Relaxed structures from a DFT study of Ag on Sb's site in Sb2S3 (Pnma)

They can include metastable forms and reference structures, such as a clean host or a free molecule. Learned potentials proposed many of the starting structures, and made any amorphous part.

A periodic cell (36 S and 24 Sb atoms), relaxed in DD-RSH-CAM with forces of up to 0.11 eV/Å left:
60
Lattice="0 0 -11.2231 0 -11.4668 0 -11.522 0 0" pbc="T T T"
Sb -9.591 -6.952 -10.517
Sb -5.749 -6.945 -10.503
Sb -1.912 -6.949 -10.515
S -9.627 -1.483 -10.178
S -5.782 -1.47 -10.175
S -1.943 -1.471 -10.182
S -9.597 -9.187 -9.52
S -5.759 -9.188 -9.524
S -1.916 -9.184 -9.519
Sb -7.7 -2.567 -8.936
Sb -0.026 -2.557 -8.93
Sb -3.857 -2.547 -8.922
S -11.513 -6.286 -8.777
S -7.67 -6.288 -8.772
S -3.837 -6.288 -8.772
S -7.699 -0.59 -7.387
S -3.856 -0.575 -7.383
S -0.019 -0.573 -7.38
Sb -11.499 -8.262 -7.243
Sb -7.659 -8.266 -7.234
Sb -3.82 -8.265 -7.236
S -9.616 -3.466 -6.621
S -5.756 -3.465 -6.618
S -1.927 -3.464 -6.614
S -9.578 -7.205 -5.968
S -5.74 -7.206 -5.964
S -1.9 -7.206 -5.971
Sb -9.628 -1.219 -5.655
Sb -1.96 -1.212 -5.658
Sb -5.809 -1.222 -5.645
Sb -11.498 -4.577 -4.882
Sb -7.664 -4.581 -4.877
Sb -3.821 -4.579 -4.885
S -7.699 -10.056 -4.58
S -3.857 -10.054 -4.58
S -0.017 -10.055 -4.582
S -7.683 -2.329 -3.913
S -3.85 -2.338 -3.899
S -0.006 -2.336 -3.898
Sb -9.62 -8.987 -3.327
Sb -5.78 -8.986 -3.325
Sb -1.938 -8.987 -3.327
S -9.581 -5.212 -3.141
S -5.761 -5.218 -3.145
S -1.913 -5.222 -3.145
S -9.607 -10.962 -1.779
S -5.761 -10.961 -1.778
S -1.921 -10.961 -1.777
Sb -9.59 -3.229 -1.607
Sb -5.743 -3.241 -1.613
Sb -1.91 -3.239 -1.628
S -11.519 -8.064 -1.024
S -7.681 -8.065 -1.03
S -3.833 -8.066 -1.03
S -11.501 -4.32 -0.361
S -3.826 -4.312 -0.355
S -7.662 -4.307 -0.333
Sb -7.683 -10.305 -0.043
Sb -3.843 -10.308 -0.046
Sb -0.001 -10.31 -0.045

A periodic cell (1 Ag, 36 S and 23 Sb atoms, charge -3, net moment 1 μB), relaxed in HSE06:
60
Lattice="0 0 -11.2231 0 -11.4668 0 -11.522 0 0" pbc="T T T"
Sb -5.734 -7.049 -10.629
Sb -1.871 -6.912 -10.455
Sb -9.682 -6.865 -10.402
S -2.226 -1.365 -10.366
S -9.592 -1.386 -10.231
S -5.843 -1.436 -10.118
S -9.651 -9.172 -9.592
S -1.928 -9.215 -9.585
S -5.822 -9.19 -9.532
Sb -11.312 -2.722 -9.021
Sb -3.891 -2.554 -9.039
Sb -7.766 -2.521 -8.932
S -7.792 -6.27 -8.753
S -3.817 -6.312 -8.791
S -0.047 -6.299 -8.812
S -11.437 -0.704 -7.397
S -7.763 -0.575 -7.37
S -3.798 -0.623 -7.378
Sb -7.747 -8.183 -7.129
Sb -3.851 -8.217 -7.148
Ag -0.028 -7.863 -6.762
S -5.826 -3.468 -6.625
S -1.863 -3.524 -6.571
S -9.553 -3.516 -6.439
S -5.782 -7.174 -5.983
S -9.354 -7.101 -5.686
S -2.241 -7.133 -5.716
Sb -9.575 -1.183 -5.656
Sb -1.867 -1.241 -5.715
Sb -5.668 -1.281 -5.597
Sb -7.736 -4.58 -4.856
Sb -3.78 -4.63 -4.789
Sb -0.05 -4.563 -4.756
S -0.043 -9.917 -4.702
S -7.743 -10.071 -4.591
S -3.89 -10.109 -4.589
S -3.856 -2.28 -3.942
S -7.61 -2.341 -3.774
S -0.01 -2.313 -3.82
Sb -9.618 -8.91 -3.401
Sb -1.998 -8.935 -3.413
Sb -5.805 -9.056 -3.262
S -9.604 -5.169 -3.042
S -5.669 -5.25 -3.034
S -1.961 -5.109 -3.039
S -5.811 -11.035 -1.805
S -9.611 -10.921 -1.822
S -1.958 -10.925 -1.81
Sb -9.559 -3.108 -1.672
Sb -5.748 -3.235 -1.636
Sb -1.988 -3.01 -1.417
S -7.651 -8.074 -1.104
S -3.919 -8.058 -1.087
S -0.034 -8.037 -1.087
S -7.668 -4.221 -0.353
S -3.806 -4.287 -0.256
S -0.005 -4.134 -0.349
Sb -7.689 -10.291 -0.082
Sb -3.728 -10.324 -0.034
Sb -11.46 -10.228 -0.039

A periodic cell (1 Ag, 36 S and 23 Sb atoms, charge -4), relaxed in HSE06:
60
Lattice="0 0 -11.2231 0 -11.4668 0 -11.522 0 0" pbc="T T T"
Sb -3.676 -10.447 -11.178
Sb -11.432 -10.259 -11.193
Sb -7.602 -10.329 -11.21
Sb -5.668 -7.068 -10.581
Sb -1.864 -6.944 -10.423
S -2.102 -1.31 -10.429
Sb -9.629 -6.898 -10.323
S -9.586 -1.411 -10.276
S -5.743 -1.431 -10.266
S -9.635 -9.207 -9.501
S -5.789 -9.227 -9.492
S -1.887 -9.211 -9.503
Sb -11.024 -3.275 -9.418
Sb -8.129 -3.198 -9.353
Sb -3.832 -2.438 -9.203
S -3.808 -6.301 -8.759
S -0.027 -6.306 -8.764
S -7.762 -6.309 -8.676
S -7.794 -0.591 -7.357
S -0.05 -0.559 -7.443
S -3.814 -0.523 -7.447
Sb -3.828 -8.181 -7.064
Sb -7.717 -8.217 -6.999
Ag -0.018 -8.033 -6.748
S -1.928 -3.462 -6.45
S -9.703 -3.414 -6.471
S -5.715 -3.418 -6.527
S -5.764 -7.113 -5.906
Sb -1.926 -1.061 -5.884
Sb -9.711 -1.036 -5.812
S -9.385 -7.13 -5.664
S -2.177 -7.073 -5.73
Sb -5.992 -1.155 -5.714
Sb -0.024 -4.497 -4.883
Sb -7.636 -4.517 -4.846
Sb -3.816 -4.514 -4.765
S -0.042 -9.867 -4.592
S -7.694 -10.002 -4.496
S -3.871 -10.017 -4.524
S -7.67 -2.239 -3.884
S -0.012 -2.345 -3.702
S -3.852 -2.313 -3.646
Sb -9.608 -8.89 -3.286
Sb -1.988 -8.874 -3.315
Sb -5.767 -8.969 -3.162
S -9.536 -5.145 -3.114
S -5.847 -5.165 -3.025
S -1.935 -5.172 -3.033
S -5.757 -10.991 -1.753
S -9.594 -10.921 -1.772
S -1.926 -10.896 -1.789
Sb -9.658 -3.064 -1.843
Sb -2.073 -3.04 -1.742
Sb -5.76 -3.105 -1.54
S -7.629 -8.105 -1.021
S -3.883 -8.08 -0.991
S -0.004 -8.05 -1.003
S -11.418 -4.281 -0.465
S -3.886 -4.247 -0.359
S -7.731 -4.329 -0.343

A periodic cell (1 Ag, 36 S and 23 Sb atoms, charge +1, atomic moments summing to 0.7 μB), relaxed in r2SCAN+rVV10 with forces of up to 0.13 eV/Å left:
60
Lattice="0 0 -11.2231 0 -11.4668 0 -11.522 0 0" pbc="T T T"
Sb -3.757 -10.309 -11.21
Sb -9.469 -7.075 -10.58
Sb -5.781 -6.871 -10.487
Sb -1.986 -7.035 -10.448
S -9.629 -1.44 -10.188
S -5.793 -1.425 -10.192
S -1.948 -1.435 -10.199
S -5.742 -9.194 -9.591
S -1.874 -9.281 -9.482
S -9.694 -9.245 -9.508
Sb -7.69 -2.536 -8.903
Sb -3.865 -2.517 -8.897
Sb -0.033 -2.507 -8.906
S -7.673 -6.315 -8.787
S -3.913 -6.314 -8.822
S -0.758 -6.403 -7.776
S -7.707 -0.527 -7.393
S -3.849 -0.496 -7.398
S -0.007 -0.485 -7.399
Sb -3.901 -8.411 -7.348
Sb -7.69 -8.324 -7.132
S -5.763 -3.427 -6.651
S -9.608 -3.441 -6.608
S -1.923 -3.381 -6.615
Ag -11.352 -8.393 -6.514
S -1.994 -6.982 -6.259
S -5.702 -7.205 -6.04
S -9.305 -7.111 -5.81
Sb -1.946 -1.123 -5.653
Sb -9.619 -1.167 -5.64
Sb -5.802 -1.182 -5.624
Sb -7.716 -4.549 -4.866
Sb -11.517 -4.51 -4.85
Sb -3.855 -4.507 -4.849
S -3.805 -9.901 -4.658
S -7.62 -10.051 -4.62
S -11.461 -9.972 -4.624
S -7.687 -2.258 -3.888
S -0.014 -2.262 -3.866
S -3.857 -2.246 -3.871
Sb -5.725 -8.851 -3.491
Sb -9.528 -8.888 -3.34
Sb -1.848 -8.923 -3.139
S -9.597 -5.187 -3.115
S -5.754 -5.215 -3.12
S -1.928 -5.216 -3.126
S -1.92 -10.993 -1.851
S -9.549 -10.972 -1.848
S -5.741 -10.801 -1.803
Sb -9.606 -3.179 -1.558
Sb -5.751 -3.215 -1.584
Sb -1.9 -3.22 -1.564
S -11.506 -8.106 -1.141
S -7.769 -7.988 -0.986
S -3.696 -7.99 -0.979
S -11.5 -4.32 -0.317
S -7.676 -4.313 -0.315
S -3.82 -4.321 -0.31
Sb -7.655 -10.367 -0.088
Sb -11.431 -10.335 -0.043

A periodic cell (1 Ag, 36 S and 23 Sb atoms, charge -3, net moment 1 μB), relaxed in DD-RSH-CAM with forces of up to 0.11 eV/Å left:
60
Lattice="0 0 -11.2231 0 -11.4668 0 -11.522 0 0" pbc="T T T"
Sb -5.753 -7.033 -10.589
Sb -9.66 -6.883 -10.453
Sb -1.902 -6.93 -10.497
S -2.198 -1.387 -10.347
S -9.598 -1.399 -10.238
S -5.841 -1.457 -10.134
S -9.65 -9.171 -9.59
S -1.926 -9.215 -9.582
S -5.804 -9.197 -9.521
Sb -11.323 -2.753 -9.041
Sb -3.888 -2.576 -9.045
S -0.048 -6.223 -8.923
Sb -7.771 -2.556 -8.946
S -3.803 -6.313 -8.777
S -7.777 -6.284 -8.749
S -11.45 -0.704 -7.417
S -7.764 -0.593 -7.389
S -3.815 -0.623 -7.398
Sb -3.834 -8.246 -7.156
Sb -7.721 -8.23 -7.146
Ag -0.006 -7.34 -6.67
S -5.823 -3.473 -6.638
S -1.876 -3.526 -6.572
S -9.565 -3.519 -6.45
S -5.77 -7.21 -5.984
S -2.273 -7.149 -5.664
Sb -9.605 -1.185 -5.667
Sb -1.882 -1.23 -5.731
S -9.279 -7.138 -5.638
Sb -5.7 -1.277 -5.625
Sb -7.719 -4.572 -4.835
Sb -3.784 -4.601 -4.816
Sb -0.03 -4.53 -4.75
S -7.728 -10.107 -4.587
S -3.88 -10.129 -4.585
S -0.038 -9.98 -4.646
S -3.863 -2.266 -3.945
S -7.612 -2.324 -3.776
S -0.018 -2.275 -3.825
Sb -9.62 -8.956 -3.394
Sb -1.985 -8.966 -3.388
Sb -5.797 -9.075 -3.253
S -9.604 -5.16 -3.045
S -5.685 -5.25 -3.041
S -1.957 -5.102 -3.048
S -9.611 -10.952 -1.794
S -5.804 -11.048 -1.786
S -1.95 -10.957 -1.791
Sb -9.549 -3.089 -1.66
Sb -5.745 -3.228 -1.646
Sb -1.995 -3.014 -1.448
S -7.641 -8.083 -1.084
S -3.928 -8.079 -1.083
S -0.022 -8.054 -1.078
S -7.675 -4.232 -0.358
S -11.516 -4.13 -0.367
S -3.808 -4.298 -0.27
Sb -7.729 -10.3 -0.054
Sb -11.505 -10.256 -0.029
Sb -3.756 -10.34 -0.031

A periodic cell (1 Ag, 36 S and 23 Sb atoms, charge -4), relaxed in DD-RSH-CAM:
60
Lattice="0 0 -11.2231 0 -11.4668 0 -11.522 0 0" pbc="T T T"
Sb -3.682 -10.451 -11.18
Sb -11.439 -10.258 -11.19
Sb -7.606 -10.334 -11.216
Sb -5.669 -7.071 -10.583
Sb -1.865 -6.942 -10.426
S -2.104 -1.303 -10.437
Sb -9.631 -6.893 -10.324
S -9.584 -1.413 -10.277
S -5.741 -1.434 -10.27
S -9.632 -9.208 -9.501
S -5.791 -9.229 -9.488
S -1.889 -9.213 -9.505
Sb -11.033 -3.273 -9.424
Sb -8.116 -3.195 -9.349
Sb -3.827 -2.445 -9.204
S -3.809 -6.299 -8.758
S -0.029 -6.301 -8.762
S -7.76 -6.304 -8.672
S -3.816 -0.516 -7.456
S -7.791 -0.597 -7.361
S -0.048 -0.562 -7.443
Sb -3.831 -8.18 -7.063
Sb -7.713 -8.213 -6.997
Ag -0.015 -8.083 -6.77
S -9.707 -3.413 -6.473
S -5.716 -3.419 -6.536
S -1.926 -3.464 -6.445
S -5.762 -7.108 -5.897
Sb -1.933 -1.058 -5.883
Sb -9.706 -1.033 -5.805
S -9.383 -7.126 -5.656
S -2.175 -7.071 -5.724
Sb -5.988 -1.157 -5.708
Sb -0.024 -4.498 -4.875
Sb -7.643 -4.517 -4.845
Sb -3.822 -4.514 -4.766
S -0.044 -9.887 -4.579
S -7.693 -10.001 -4.501
S -3.875 -10.018 -4.528
S -7.671 -2.231 -3.884
S -0.012 -2.339 -3.694
S -3.849 -2.308 -3.641
Sb -9.605 -8.886 -3.288
Sb -1.99 -8.87 -3.318
Sb -5.768 -8.966 -3.168
S -9.532 -5.142 -3.111
S -5.85 -5.168 -3.024
S -1.936 -5.168 -3.034
S -5.76 -10.995 -1.759
S -9.588 -10.92 -1.769
S -1.931 -10.897 -1.79
Sb -9.648 -3.059 -1.833
Sb -2.073 -3.034 -1.744
Sb -5.759 -3.107 -1.539
S -7.634 -8.103 -1.023
S -3.879 -8.075 -0.996
S -0.004 -8.046 -1.004
S -11.416 -4.282 -0.473
S -3.887 -4.245 -0.352
S -7.725 -4.335 -0.337

A periodic cell (1 Ag, 36 S and 23 Sb atoms, charge +1, atomic moments summing to 0.7 μB), relaxed in r2SCAN+rVV10 with forces of up to 0.11 eV/Å left:
60
Lattice="0 0 -11.2231 0 -11.4668 0 -11.522 0 0" pbc="T T T"
Sb -3.78 -10.311 -11.205
Sb -9.494 -7.062 -10.567
Sb -5.775 -6.873 -10.483
Sb -1.983 -7.012 -10.437
S -9.625 -1.441 -10.191
S -5.795 -1.436 -10.193
S -1.947 -1.437 -10.201
S -5.748 -9.191 -9.582
S -1.874 -9.268 -9.486
S -9.698 -9.237 -9.495
Sb -7.691 -2.537 -8.905
Sb -3.865 -2.517 -8.902
Sb -0.03 -2.503 -8.912
S -7.678 -6.323 -8.787
S -3.914 -6.297 -8.811
S -0.731 -6.414 -7.792
S -7.703 -0.527 -7.394
S -3.851 -0.501 -7.399
S -0.004 -0.488 -7.396
Sb -3.9 -8.395 -7.344
Sb -7.683 -8.316 -7.117
S -5.76 -3.428 -6.65
Ag -11.332 -8.445 -6.599
S -9.61 -3.437 -6.608
S -1.923 -3.379 -6.619
S -1.961 -6.996 -6.264
S -5.699 -7.196 -6.027
S -9.334 -7.12 -5.821
Sb -9.609 -1.164 -5.634
Sb -5.804 -1.181 -5.623
Sb -1.949 -1.122 -5.649
Sb -7.719 -4.555 -4.87
Sb -11.516 -4.52 -4.847
Sb -3.847 -4.513 -4.848
S -3.81 -9.897 -4.66
S -11.464 -9.966 -4.643
S -7.621 -10.043 -4.616
S -7.683 -2.27 -3.884
S -3.857 -2.253 -3.872
S -0.009 -2.268 -3.865
Sb -5.725 -8.853 -3.483
Sb -9.539 -8.886 -3.35
Sb -1.849 -8.911 -3.154
S -9.598 -5.185 -3.112
S -5.755 -5.204 -3.122
S -1.924 -5.219 -3.121
S -9.547 -10.967 -1.852
S -1.927 -10.976 -1.851
S -5.746 -10.812 -1.803
Sb -5.746 -3.21 -1.581
Sb -1.904 -3.223 -1.56
Sb -9.601 -3.183 -1.548
S -11.516 -8.112 -1.137
S -7.786 -7.989 -0.969
S -3.688 -7.994 -0.973
S -11.504 -4.316 -0.311
S -7.668 -4.306 -0.311
S -3.821 -4.315 -0.306
Sb -7.651 -10.372 -0.086
Sb -11.431 -10.344 -0.045
